Computed values

Calculations on CrNiC<sub>2</sub>O<sub>6</sub> (space group R-3) with vdW-DF-cx (remark: doubtful: it includes the strain energy of another functional's geometry) yield a formation energy of -1.45 eV/atom.

Calculations on PdNi3 (space group R-3m) with MACE-MPA-0 (machine-learned potential) yield a formation energy of 0.07 eV/atom.

With r²SCAN+rVV10, we obtain for Sb<sub>2</sub>Se (space group P4/nmm) (remark: doubtful: it includes the strain energy of another functional's geometry) a formation energy of 0.16 eV/atom.

With PBEsol, we obtain for Hf<sub>2</sub>ZrCN<sub>2</sub> (space group Imm2) a formation energy of -1.70 eV/atom.

Calculations on intermetallic NiCuAl<sub>2</sub> (space group R3m) with LDA (remark: doubtful: it includes the strain energy of another functional's geometry) yield a formation energy of -0.08 eV/atom.

With PBEsol, we obtain for tantalum vanadium nitride (TaVN<sub>2</sub>) (space group P-6m2) (P-6m2 order with 33% unlike pairs) a formation energy of -1.09 eV/atom.

With LDA, we obtain for potassium lithium scandium chloride (K<sub>2</sub>LiScCl<sub>6</sub>) (space group Fm-3m) a formation energy of -2.22 eV/atom.

Calculations on ordered GaP<sub>0.25</sub>As<sub>0.5</sub>Sb<sub>0.25</sub> (space group P3m1) with MACE-MPA-0+D3(BJ) (machine-learned potential) yield a formation energy of -0.25 eV/atom.

With PBE+U, we obtain for lithium chromium nickel oxide (Li<sub>2</sub>CrNiO<sub>4</sub>) (space group Imma) a formation energy of -1.98 eV/atom.

Calculations on gadolinium praseodymium tantalum carbide (Gd<sub>2</sub>PrTa<sub>2</sub>C<sub>6</sub>) (space group I4/mmm) with PBE+U yield a formation energy of 0.16 eV/atom.

Calculations on CoCuAl2 (space group Pmc21) with PET-OMat-S (machine-learned potential) yield a formation energy of -0.32 eV/atom.

With vdW-DF-cx, we obtain for barium calcium ruthenium oxide (BaCaRuO<sub>4</sub>) (space group I4mm) (remark: doubtful: it includes the strain energy of another functional's geometry) a formation energy of -2.21 eV/atom.

With PET-OMAD-S (machine-learned potential), we obtain for Ga6InAlN8 (space group P-42m) a formation energy of -0.62 eV/atom.

Calculations on BaCo2CN (space group Fmmm) with PBEsol yield a formation energy of -0.17 eV/atom.

With PBE, we obtain for Y4AlGaN6 (space group Cm) a formation energy of -1.22 eV/atom.

Calculations on BaHg<sub>2</sub>PAs (space group P4mm) with r²SCAN yield a formation energy of -0.36 eV/atom.

With rev-vdW-DF2, we obtain for Ge<sub>2</sub>NI (space group Pmn2<sub>1</sub>) a formation energy of -0.08 eV/atom.

Calculations on potassium lanthanum ruthenium oxide (KLaRu<sub>2</sub>O<sub>6</sub>) (space group P4/mmm) with LDA (remark: doubtful: it includes the strain energy of another functional's geometry) yield a formation energy of -2.10 eV/atom.

With PET-OMAD-S (machine-learned potential), we obtain for Al<sub>3</sub>As<sub>2</sub>Sb (space group Cm) a formation energy of -0.30 eV/atom.

With SevenNet-l3i5 (machine-learned potential), we obtain for AgCuGeSe<sub>3</sub> (space group Cm) a formation energy of -0.22 eV/atom.

With r²SCAN, we obtain for NaSnNbBiO<sub>6</sub> (space group F-43m) a formation energy of -1.74 eV/atom.

Calculations on strontium hafnium tantalum oxide (Sr<sub>3</sub>Hf<sub>2</sub>TaO<sub>9</sub>) (space group P4/mmm) with r²SCAN yield a formation energy of -3.52 eV/atom.

Measurements on GaN (P63mc) find a formation enthalpy of -100 kJ/mol. Calculations on cubic gallium(III) nitride with PET-MAD-S 1.6 (machine-learned potential) yield a formation energy of -0.67 eV/atom.

Calculations on ordered ReS₁.₂₅Se₀.₇₅ (space group Pm, No. 6) with PBEsol (remark: doubtful: it includes the strain energy of another functional's geometry) yield a formation energy of -0.38 eV/atom.